Computed values

Formula; Symmetry; experiment; Method; Volume [Å³/atom]
Mo2Fe3Ni; P63/mmc; -; DFT-r2SCAN; 12.6
Sc-Nb-Fe compound ScNb3Fe8; R3m; -; DFT-r2SCAN; 13.9
Nb3WCr8; P3m1; -; DFT-r2SCAN; 13.6
calcium iridium copper germanide (Ca2Ir4CuGe3); P-4m2; -; DFT-r2SCAN; 17.6
ordered Ba0.4Sr0.1Ca0.5; P4/mmm; -; DFT-r2SCAN; 53.6
RbPuF5; P-1; -; r²SCAN+U; 16.8
Rb3Mn2Br5Cl2; I4/mmm; -; r²SCAN+U+rVV10; 31.4
ordered Ba0.75Sr0.25In; P4/mmm; -; DFT-r2SCAN; 37.9
MgSnTeO6; P-31c; -; DFT-r2SCAN; 11.0
Cs4FeSe4; P42/nmc; -; r²SCAN+rVV10; 39.4
silver chromium tin sulfide (AgCrSnS3); Cmcm; -; DFT-r2SCAN; 21.1
hafnium nickel silicide (HfNi9Si2); P4/mmm; -; DFT-r2SCAN; 11.1
Mn-Cu-Au-Ga compound MnCuAuGa; F-43m; -; DFT-r2SCAN; 14.8
Ni-Pt compound NiPt; Pmmm; -; DFT-r2SCAN; 13.2
lanthanum silver carbide (La2AgC); Cmcm; -; DFT-r2SCAN; 24.1
KFe(HPO3)2; P63mc; -; r²SCAN+U; 12.6
C10H8N2S2; C2221; volume = 11.14 Å³/atom (120 K, diffraction); r²SCAN+rVV10; 10.7
Cs3MoF7; P4/mbm; -; r²SCAN+U; 21.0
La-Sc-Al compound LaSc3Al8; P3m1; -; DFT-r2SCAN; 19.2
yttrium titanium tin oxide (Y4Ti3SnO14); R-3m; -; DFT-r2SCAN; 12.0
Nb3Rh2Ir3; Immm; -; DFT-r2SCAN; 15.3
calcium lanthanum germanide (Ca3La3Ge4); Amm2; -; DFT-r2SCAN; 27.9
Pr-Ni-Sn compound Pr2Ni2Sn; Immm; -; DFT-r2SCAN; 21.8
potassium plutonium vanadium oxide (KPuVO5); C2/c; -; DFT-r2SCAN; 16.4
Zr4Nb2Au3C3; C2/c; -; DFT-r2SCAN; 16.3
Hf2Mn4Ga3C3; C2/c; -; DFT-r2SCAN; 12.5
BaZnOTe; Cmcm; -; r²SCAN+rVV10; 23.1
Sc-Nb-Ni compound ScNbNi14; P4/mmm; -; DFT-r2SCAN; 11.4
Rb2ZnSbH; P21/m; -; r²SCAN+rVV10; 31.4
sodium lithium chromium hydride (Na2LiCrH6); Fm-3m; -; DFT-r2SCAN; 9.8
Sc-Rh-Sn compound ScRh2Sn; P4/mmm; -; DFT-r2SCAN; 16.5
SrSn5Br12; C2/m; -; r²SCAN+rVV10; 34.2